Computed values

formula & space group & system & method & remark & ω$_{max}$(Γ) [1/cm] & lab value \\
\hline
sulvanite-type copper niobium sulfide & - & - & PBEsol & without LO-TO splitting & 433 & highest zone-centre phonon = 440 cm⁻¹ (infrared reflectivity) \\
B$_{2}$AsSb & R3m, #160 & +3% biaxial strain in the (11-20) plane & PBEsol & without LO-TO splitting & 629 & - \\
Heusler AlPd$_{2}$Hf & Fm$\bar{3}$m, #225 & - & PBEsol & without LO-TO splitting & 241 & - \\
GaCaSiH & P3m1, #156 & - & PBEsol & without LO-TO splitting & 1152 & - \\
HfTiN2 & P-6m2 & on the lattice of HfZrN2 & PBEsol & without LO-TO splitting & 580 & - \\
GaBP$_{2}$ & P$\bar{4}$m2, #115 & - & PBEsol & without LO-TO splitting & 677 & - \\
InGa$_{2}$P$_{3}$ & I$\bar{4}$m2, #119 & - & PBEsol & without LO-TO splitting & 357 & - \\
CsCl-type AuLu & - & +1.5% biaxial strain in the (001) plane & CHGNet 0.3.0 (machine-learned potential) & without LO-TO splitting & 49 & - \\
B2 IrAl & Pm-3m & at 10 GPa & PBE & without LO-TO splitting & 305 & - \\
gahnite (zinc aluminate) & - & - & PBEsol & without LO-TO splitting & 754 & highest zone-centre phonon = 758 cm⁻¹ (single crystal, Raman) \\
defect chalcopyrite Al$_{2}$HgTe$_{4}$ & - & - & PET-OMAD-S (machine-learned potential) & without LO-TO splitting & 331 & - \\
defect chalcopyrite mercury gallium selenide & - & - & PET-OMAD-S (machine-learned potential) & without LO-TO splitting & 250 & - \\
zincblende aluminum arsenide & - & +3% uniaxial strain along [001] & LDA & without LO-TO splitting & 360 & unstrained AlAs (zinc blende, F-43m): highest zone-centre phonon = 363 cm⁻¹ (Raman) \\
AlInScN$_{3}$ & P3m1, #156 & - & PET-OMAD-S (machine-learned potential) & without LO-TO splitting & 665 & - \\
Al$_{2}$InP$_{3}$ & I$\bar{4}$m2, #119 & - & PBEsol & without LO-TO splitting & 428 & - \\
B1 barium selenide & - & -0.5% uniaxial strain along [110] & PBEsol & without LO-TO splitting & 109 & unstrained BaSe (Fm-3m): highest zone-centre phonon = 100 cm⁻¹ (infrared reflection TO mode) \\
fluorite-type cobalt disilicide & Fm$\bar{3}$m, #225 & - & PET-OMat-S (machine-learned potential) & without LO-TO splitting & 342 & - \\
hexagonal tungsten carbide & P$\bar{6}$m2, #187 & +1.5% biaxial strain in the (10-10) plane & PBEsol & without LO-TO splitting & 604 & - \\
rhombohedral CuScO$_{2}$ & - & at 5 GPa & PBEsol & without LO-TO splitting & 719 & - \\
Al$_{2}$CuPt & P2/m, #10 & - & EAM (force field) & doubtful: it relaxed to a cell whose proportions differ from the given one's by over 8%; without LO-TO splitting & 349 & - \\
Ru$_{3}$TaTi$_{2}$ & P4/mmm, #123 & - & PET-OMat-S (machine-learned potential) & without LO-TO splitting & 309 & - \\
hcp strontium & - & - & PBEsol & without LO-TO splitting & 95 & - \\
CsCl-type InRh & - & - & SevenNet-0 (machine-learned potential) & without LO-TO splitting & 149 & - \\
alpha-diplatinum silicide & - & - & PBEsol & without LO-TO splitting & 341 & - \\
Al$_{2}$CuAg & Fm$\bar{3}$m, #225 & - & PBEsol & without LO-TO splitting & 239 & - \\
hexagonal close-packed rhenium & - & at 4 GPa & PBEsol & without LO-TO splitting & 117 & - \\
α-titanium & P6$_{3}$/mmc, #194 & - & PET-OMAD-S (machine-learned potential) & without LO-TO splitting & 228 & - \\
cubic lithium antimonide & - & +1.6% biaxial strain in the (001) plane & PBEsol & without LO-TO splitting & 342 & - \\
In$_{3}$As$_{2}$Sb & I$\bar{4}$m2, #119 & - & PET-OMAD-S (machine-learned potential) & without LO-TO splitting & 202 & - \\
akimotoite (magnesium metasilicate) & R$\bar{3}$, #148 & at 9 GPa & PET-OMAD-S (machine-learned potential) & without LO-TO splitting & 817 & MgSiO3 (R-3) at ambient pressure: highest zone-centre phonon = 802 cm⁻¹ (powder, 293 K, Raman spectroscopy) \\
BaLiAs & P$\bar{6}$m2, #187 & - & PBEsol & without LO-TO splitting & 363 & - \\
α-tin & Fd$\bar{3}$m, #227 & -0.5% biaxial strain in the (001) plane & PBE & without LO-TO splitting & 179 & Sn (diamond cubic (alpha-Sn), Fd-3m): highest zone-centre phonon = 198 cm⁻¹ (film, 300 K, Raman spectroscopy) \\